First-principles data

When Heusler ScCo2Sn is calculated with DFT (PBE), the volume is 15.0 Å³/atom. When it is measured, the volume is 14.81 Å³/atom (diffraction).